Simulation summary

crystal & space group & case & method & remark & result & measured \\
\hline
In$_{2}$N$_{3}$Sc & #36 & - & PBEsol & doubtful & average high-frequency dielectric constant 7.387; isotropic average of the lattice thermal conductivity tensor at 300 K 39.62 W/(m K); orientation-averaged phonon thermal conductivity at 300 K for isotopically pure material 39.79 W/(m K); direction-averaged n(0) 2.718 & - \\
Ga2SiO5 & Pnnm & - & r2SCAN+D3(BJ) & - & average high-frequency dielectric constant 3.041; direction-averaged n(0) 1.744 & - \\
AuBaNaSe$_{2}$ & #13 & - & PBEsol & - & average high-frequency dielectric constant 5.857; direction-averaged n(0) 2.420 & - \\
Co$_{4}$P$_{4}$S$_{3}$Se & #146 & - & PBEsol & - & average high-frequency dielectric constant 21.45; direction-averaged n(0) 4.631 & - \\
Cl$_{6}$KNaTe & #149 & - & r²SCAN & - & average high-frequency dielectric constant 2.876; direction-averaged n(0) 1.696; Δn (n$_{e}$ − n$_{o}$) -0.054 & - \\
HgMg$_{3}$S$_{4}$ & #65 & - & AK13 & doubtful & average high-frequency dielectric constant 5.504; direction-averaged n(0) 2.346 & - \\
BaZrAsPO8 & Cm & - & PBEsol & - & average high-frequency dielectric constant 3.234; direction-averaged n(0) 1.798 & - \\
titanium dioxide(B) & - & [001], [010] shear strain component = +1.5% & r2SCAN+D3(BJ)-ATM & - & average high-frequency dielectric constant 5.534; direction-averaged n(0) 2.352 & unstrained TiO2 (P42/mnm): electronic permittivity = 6.34 (average over crystal directions); unstrained TiO2 (phase not stated): refractive index = 2.7 (at 632 nm, 298 K) \\
Co$_{2}$Ge$_{2}$NbTa & #115 & - & PBEsol & - & average high-frequency dielectric constant 21.22; direction-averaged n(0) 4.606 & - \\
Cu$_{2}$O$_{6}$RbSc$_{3}$ & #12 & - & AK13 & - & average high-frequency dielectric constant 4.313; photon energy at which the absorption coefficient reaches 10 μm⁻¹ 3.831 eV; reflectance R at λ = 589 nm 13.02 %; RI at 589 nm 2.129; extinction coefficient at 589 nm 0.000; RI at 193 nm 1.834 & - \\
Ag4Zr2Se3S3 & Cm & - & PBEsol & doubtful & average high-frequency dielectric constant 11.24; direction-averaged n(0) 3.352 & - \\
Cs$_{3}$La$_{3}$STe$_{5}$ & #8 & - & r2SCAN+D3(BJ)-ATM & - & average high-frequency dielectric constant 5.262; direction-averaged n(0) 2.294 & - \\
BaTiF6 & Fm-3m & - & r²SCAN & - & average high-frequency dielectric constant 1.964; direction-averaged n(0) 1.401; Δn (n$_{e}$ − n$_{o}$) 0.000 & - \\
Cs$_{4}$ORb$_{2}$Te$_{2}$ & #12 & - & r2SCAN+D3(BJ)-ATM & - & average high-frequency dielectric constant 3.967; direction-averaged n(0) 1.992 & - \\
Mg$_{3}$S$_{2}$SeTeZn & #25 & - & r2SCAN+D4 & - & average high-frequency dielectric constant 4.725; direction-averaged n(0) 2.174 & - \\
BeCd$_{2}$S$_{2}$Se & #44 & - & PBEsol & doubtful & average high-frequency dielectric constant 6.495; direction-averaged n(0) 2.549 & - \\
AgLiO$_{4}$S & #82 & - & LDA & - & average high-frequency dielectric constant 2.663; direction-averaged n(0) 1.632; Δn (n$_{e}$ − n$_{o}$) 0.017 & - \\
Y2Sc2AlN5 & R3m & - & EV93 & doubtful & average high-frequency dielectric constant 10.30; direction-averaged n(0) 3.210 & - \\
Ca4Cl5F3 & Pm & - & r²SCAN & - & average high-frequency dielectric constant 2.845; direction-averaged n(0) 1.687 & - \\
Ga3AlPAs3 & Pmm2 & +1.5% biaxial strain in the (001) plane & r²SCAN & doubtful & average high-frequency dielectric constant 10.30; direction-averaged n(0) 3.210 & - \\
Y2Se3 & C2/m & - & r2SCAN+D3(BJ) & - & average high-frequency dielectric constant 6.276; direction-averaged n(0) 2.505 & - \\
AlGaInN$_{3}$ & #156 & - & PBEsol & doubtful & average high-frequency dielectric constant 6.798; isotropic average of the lattice thermal conductivity tensor at 300 K 62.17 W/(m K); phonon thermal conductivity perpendicular to the c-axis at 300 K 73.63 W/(m K); lattice thermal conductivity in the c direction at 300 K 39.24 W/(m K); orientation-averaged phonon thermal conductivity at 300 K for isotopically pure material 63.73 W/(m K); direction-averaged n(0) 2.607 & - \\
Mg2PbSiAs4 & I-4 & - & r²SCAN & doubtful & average high-frequency dielectric constant 11.36; direction-averaged n(0) 3.371 & - \\
CsSrBiBr6 & P312 & -1.6% biaxial strain in the (11-20) plane & PBEsol & - & average high-frequency dielectric constant 3.163; direction-averaged n(0) 1.778 & - \\
Lu2O2Te & P-3m1 & on the lattice of Lu2O2Se & r²SCAN & doubtful & average high-frequency dielectric constant 6.337; direction-averaged n(0) 2.517 & - \\
Na2CuAsS4 & I-42m & - & PBEsol & doubtful & average high-frequency dielectric constant 7.550; direction-averaged n(0) 2.748 & - \\
PbS$_{2}$Se$_{2}$Sn$_{2}$Zn & #8 & - & HLE16 & - & average high-frequency dielectric constant 7.575; direction-averaged n(0) 2.752 & - \\
GeSe2 & I-42d & +3% biaxial strain in the (110) plane, other dimensions held & r2SCAN+D3(BJ)-ATM & - & average high-frequency dielectric constant 6.224; direction-averaged n(0) 2.495 & unstrained GeSe2 (phase not stated): refractive index = 2.65 (at 589 nm, least principal value) \\
LaYLuF3Br6 & Cm & - & r2SCAN+D3(BJ)-ATM & - & average high-frequency dielectric constant 3.022; direction-averaged n(0) 1.738 & - \\
Br$_{5}$K$_{2}$P & #5 & - & PBEsol & - & average high-frequency dielectric constant 3.127; direction-averaged n(0) 1.768 & - \\
HgPbS$_{2}$ & #115 & - & N12 & doubtful & average high-frequency dielectric constant 7.548; direction-averaged n(0) 2.747 & - \\
thortveitite-type scandium pyrogermanate & - & -3% isotropic strain within the (100) plane & r2SCAN+D3(BJ)-ATM & - & average high-frequency dielectric constant 3.607; direction-averaged n(0) 1.899 & unstrained Sc2Ge2O7 (C2/m): refractive index = 1.847 \\